Computed values

| crystal | symmetry | system | observed | method | remark | result |
|---|---|---|---|---|---|---|
| cubic perovskite SrTaO3 | Pm-3m | - | SrTaO3 (Pm-3m): a = 4.05 Å (film, 74 nm, FFT of cross-sectional TEM image) | GGA-PBEsol | - | density 8.075 g/cm³; mean distance to the nearest neighbour 2.178 Å; lattice constant a 4.023 Å; mean distance from the Ta site to its 6 nearest neighbours 2.011 Å |
| tetragonal HfZr2NbO8 | I-4 | - | - | GGA-PBEsol | - | density 7.389 g/cm³; mean distance to the nearest neighbour 2.031 Å; lattice constant a 5.047 Å; lattice constant c 10.27 Å; mean distance from the Nb site to its 4 nearest neighbours 1.982 Å |
| 2H-SnS2 | P-3m1 | +1.5% shear strain between [11-20] and [1-100] | SnS2 (P-3m1): band gap 2.28 eV (single crystal, p-type, halogen-free vapor transport, 5% excess sulfur) | PBE0 | - | calculated band gap 2.58 eV |
| tetragonal ordered W0.5Mo0.5S3 | P4/mmm | external pressure of 4 GPa | - | LDA | - | calculated band gap 0.00 eV |
| tetragonal GeZrSi2O8 | I-4m2 | - | - | GGA-PBEsol | - | electron effective mass 0.38 m_e |
| orthorhombic ordered Sn0.5Ge0.5O | Pmc21 | - | - | rev-vdW-DF2 | - | hole mass (harmonic mean over directions) 0.573 m_e |
| Cu2InGaSe4 | I-42m | +0.75% uniaxial strain along [001] | - | SevenNet-l3i5 (machine-learned potential) | - | volume 24.0 Å³/atom |
| trigonal ordered Ge0.5Si0.5O2 | P3 | P3-type order, 62% pairs of dissimilar atoms | - | SevenNet-0 (machine-learned potential) | - | volume 17.1 Å³/atom |
| orthorhombic NbW2Al6 | C222 | - | - | r²SCAN | - | density of states within about 0.2 eV of the Fermi level 0.713 states/eV per atom |
| cubic yttrium nitride | Fm-3m | lattice parameters set to LaN values | - | GGA-PBE | - | calculated band gap 0.50 eV |
| indium arsenide | - | +2.25% equibiaxial strain in (110) | unstrained InAs (F-43m): highest zone-centre phonon 216.3 cm⁻¹ (Raman line scan) | GGA-PBE | without LO-TO splitting | highest zone-center phonon 196 cm-1 |
| Na3BiSbCl9 | P3m1 | - | - | PET-MAD-S 1.6 (machine-learned potential) | without LO-TO splitting | highest zone-center phonon 311 cm-1 |
| CaMgO2 | P4/mmm | - | - | GGA-PBE | - | lattice constant a 3.254 Å; lattice constant c 4.595 Å; density 3.289 g/cm³; mean distance to the nearest neighbour 2.298 Å |
| orthorhombic KLaHf2O6 | Pmm2 | - | - | PBE+U | - | electron effective mass 0.60 m_e |
| ZnSn5O6 | P4mm | - | - | LDA | - | calculated band gap 0.68 eV |
| cubic nickel | Im-3m | - | Ni (bcc, Im-3m): saturation moment per atom 0.52 μB (film, grown on GaAs(100), thickness up to 3.5 nm) | r2SCAN+rVV10 | - | magnetic moment 0.62 μB/atom |
| monoclinic CdSnGe2O7 | C2 | -1.6% equibiaxial strain in (001) | - | GGA-PBEsol | - | electron effective mass 0.24 m_e |
| monoclinic ordered Mg0.25Cd0.75S | Pm | - | - | HSE06@PBE | - | calculated band gap 2.51 eV |
| monoclinic Hf2Zr3VN6 | C2 | uniaxially strained by -1.5% along [010] | - | GGA-PBE | - | density of states within about 0.4 eV of the Fermi level 0.375 states/eV per atom |
| rhombohedral NaLiTa2S6 | R32 | external pressure of 10 GPa | - | GGA-PBEsol | - | change in volume -9.838 % |
| hexagonal tantalum carbide | P-6m2 | lattice parameters set to MoC values | - | GGA-PBE | without LO-TO splitting | highest zone-center phonon 642 cm-1 |
| orthorhombic ZnGePAs | I212121 | uniaxially strained by -2% along [010] | - | HSE06@PBE | - | calculated smallest direct gap 1.263 eV |
| orthorhombic cesium strontium chloride | Cmcm | +1.5% biaxial (100) strain at constant perpendicular cell length | - | PBEsol+D3(BJ) | doubtful: it relaxed to a cell whose proportions differ from the given one's by over 8% | hole mass (harmonic mean over directions) 1.524 m_e; energy relative to the unstrained cell 3.054 meV/atom; mean in-plane stress, positive in tension 1.041 GPa |
| AlB2-type HfB2 | P6/mmm | at 12 GPa | - | GGA-PBEsol | - | density of states within about 0.2 eV of the Fermi level 0.095 states/eV per atom; Drude plasma energy (mean over directions) 4.880 eV; Drude plasma energy (in the basal plane) 4.973 eV; Drude plasma energy (along c) 4.689 eV; resistivity times mean free path, ρλ (mean over directions) 20.98 10⁻¹⁶ Ω m²; resistivity times mean free path, ρλ (in the basal plane) 20.22 10⁻¹⁶ Ω m² |